Computed values

At the DFT-PBE level, In5GaP6 (P3m1) (-0.75% uniaxial strain along [0001]) shows a calculated band gap of 0.57 eV.

According to HSE06@PBE, Mg₅CdS₆ (Cmm2) has a calculated band gap of 1.20 eV.

At the HSE06@PBE level, HfGeO₄ (Cmmm) shows a calculated band gap of 3.56 eV.

At the GLLB-SC level, TiZrHfSiO₈ (P2) (-1% biaxial strain in the (100) plane) shows a calculated band gap of 4.90 eV.

According to HSE06@PBE, polar orthorhombic HfO₂ (Pca2₁) (-0.5% uniaxial strain along [100]) has a calculated band gap of 6.22 eV. Experiment gives unstrained HfO2 (monoclinic, P21/c) a band gap of 5.7 eV.

At the DFT-PBEsol level, In3Al2P4Sb (Cm) shows a calculated band gap of 0.76 eV.

According to HSE06@PBE, LaBa₂SbO₆ (R3̄) (+2.25% shear strain between [1-100] and [11-20]) (remark: doubtful: the k-points may have missed a band edge, or a crossing of bands) has a calculated band gap of 5.92 eV.

According to DFT (LDA), Al₇Cu (Pmmm) has a calculated band gap of 0.00 eV.

According to DFT-HSE06, a two-dimensional (2D) nanosheet of BePO₃ has a calculated band gap of 4.81 eV.

At the optB88-vdW level, Al₄PSb₃ (P4̄m2) shows a calculated band gap of 0.92 eV.

According to PBEsol+D3(BJ), AlBNP (P6̄m2) (at 1 GPa) has a calculated band gap of 0.64 eV.

According to HSE06@PBE, ZnCd₃Se₄ (Pm) has a calculated band gap of 1.50 eV.

At the DFT-HSE06 level, GeOSe (P2₁3) shows a calculated band gap of 0.00 eV.

According to HSEsol, Al₄P₃As (R3m) (+1.5% shear strain between [0001] and [11-20]) has a calculated band gap of 1.91 eV.

At the DFT-HSE06 level, Sc₄C₂TeSe (R3m) shows a calculated band gap of 0.98 eV.

At the DFT-PBE level, Ni₆Co₂Si₃Ge (P3m1) (at 15 GPa) shows a calculated band gap of 0.00 eV.

According to PBE0@PBE, GaInN₂ (Cm) (+0.8% uniaxial strain along [100]) has a calculated band gap of 1.89 eV. In the lab, In0.5Ga0.5N (alloy, wurtzite, P63mc) shows a band gap of 1.75 eV (film, 295 K, optical absorption).

According to r2SCAN0, aktashite (Hg₃Cu₆As₄S₁₂) (+3% uniaxial strain along [0001]) has a calculated band gap of 2.09 eV.

According to DFT-PBEsol, BiInP2 (Cm) has a calculated band gap of 0.00 eV.

According to HSE06@PBE, AlGaInAs₃ (Imm2) (-1.5% uniaxial strain along [010], other dimensions held) has a calculated band gap of 0.99 eV.

At the DFT-PBE level, AlIn₂ScO₆ (Cm) (+1% uniaxial strain along [100]) shows a calculated band gap of 2.07 eV.

According to DFT-HSE06, cubic TiBaO₃ (Pm3̄m) (-0.8% biaxial strain in the (001) plane) has a calculated band gap of 3.08 eV. In experiments on unstrained TiBaO3 (Pm-3m), the band gap is 3.41 eV (thermal gap from high-temperature equilibrium conductivity (above 600 C), conductivity minimum vs PO2).

At the LDA (VWN) level, Ga2CCl2 (P-3m1) shows a calculated band gap of 0.00 eV.

At the DFT-PBE level, Ge₂N₂O (Cmc2₁) (+1.6% biaxial strain in the (001) plane, other dimensions held) shows a calculated band gap of 2.68 eV.

At the DFT (LDA) level, SnZrSr₂O₆ (Fm3̄m) shows a calculated band gap of 4.05 eV.

At the DFT-PBEsol level, Pd₃Ti₂ (Cmcm) shows a calculated band gap of 0.00 eV.

According to DFT-HSE06, Cd₂SrAs₂ (P3̄m1) has a calculated band gap of 1.01 eV.

According to DFT-PBEsol, Zn2SnSiO6 (R3) (+2.4% biaxial strain in the (0001) plane, other dimensions held) has a calculated band gap of 1.90 eV.

According to DFT-PBEsol, NiAg₂GeO₄ (Pmm2) (+2% biaxial strain in the (001) plane) has a calculated band gap of 0.00 eV.

At the DFT-r2SCAN level, sinoite (Si₂N₂O) (-1.2% biaxial strain in the (010) plane) shows a calculated band gap of 5.66 eV.

At the PW91 level, Ru₄WTaTi₂ (P4/mmm) shows a calculated band gap of 0.00 eV.

At the DFT-PBE level, Ti₂SrBaO₆ (Amm2) (+2.4% biaxial strain in the (001) plane, other dimensions held) shows a calculated band gap of 2.14 eV. Experiment gives Ba0.5Sr0.5TiO3 (alloy, Pm-3m) an optical gap of 3.96 eV (film).